* monoclinic CaBi$_{4}$O$_{9}$ (No. 13): r2SCAN+rVV10 max. AOFM for longitudinal acoustic waves 10.72 10⁻¹⁵ s³/kg, highest value of the Brillouin figure n⁷p²/(ρv) 434.2 10⁻⁹ m² s/kg, dn_avg/dP 2.87 10⁻³ per GPa, maximum stress-optic coefficient 8.00 per TPa
* tetragonal Mn$_{3}$FeCo$_{4}$ (No. 123): r2SCAN, with independent particles Im(ñ) of the film at 248 nm 2.74, refractive index n of the film at 248 nm 1.19
* cubic Mn$_{12}$Ru$_{17}$ (No. 217): DFT-r2SCAN density 10.21 g cm⁻³, formation energy with respect to competing phases 152 meV/atom, atomisation energy per atom 4.98 eV per atom, N(E$_{F}$) 0.90 per eV per atom
* chalcopyrite ZnSiAs$_{2}$: HSE06, on the structure from r2SCAN+rVV10, of the electrons alone, at long wavelengths HSE06 birefringence 0.025, n (HSE06) 3.196 [experiment: refractive index 3.1 (experimental value quoted from a compilation)]
* LaVN3 (C2/m): DFT-r2SCAN bulk elastic modulus 119 GPa
* orthorhombic BaCrF$_{5}$ (No. 19): r2SCAN, with HSE06's ε∞ highest zone-centre vibrational frequency including the LO shift 637 cm-1
* AlB2-type MnB$_{2}$(11-23): DFT-r2SCAN surface energy σ 2.09 J m-2
* CaCu2O4 (I41/a): AMSET without the carriers' screening of phonons (r2SCAN's bands fitted to HSE06's, with spin-orbit coupling) fraction of electron scattering due to polar phonons in the pure crystal at 600 K 96 %, AMSET peak σS² along the most favourable axis divided by σS² along the least favourable axis at equal n-type doping and 600 K 1.1, AMSET power factor at 600 K and optimal electron doping along the most favourable axis 8.8 μW/(cm K²), electrical conductivity at an electron concentration of 10¹⁹ cm⁻³ and 600 K (AMSET) 10 S/cm, AMSET carrier mobility at an n-type doping level of 10¹⁹ cm⁻³ and T = 600 K 6 cm²/(V s)
* orthorhombic ZnGa$_{2}$GeN$_{4}$ (No. 31): r2SCAN+rVV10 enthalpy of formation -0.54 eV per atom
* orthorhombic CaSc$_{2}$S$_{4}$(302) (No. 62): r2SCAN+rVV10 surface energy σ 0.90 J m-2
* monoclinic Ga$_{3}$SiCN$_{3}$ (No. 6): DFT-r2SCAN shear elastic modulus 115 GPa, elastic modulus 287 GPa
* orthorhombic Ba$_{6}$Cd$_{2}$Zn(010) (No. 69): DFT-r2SCAN vacuum work function 2.55 eV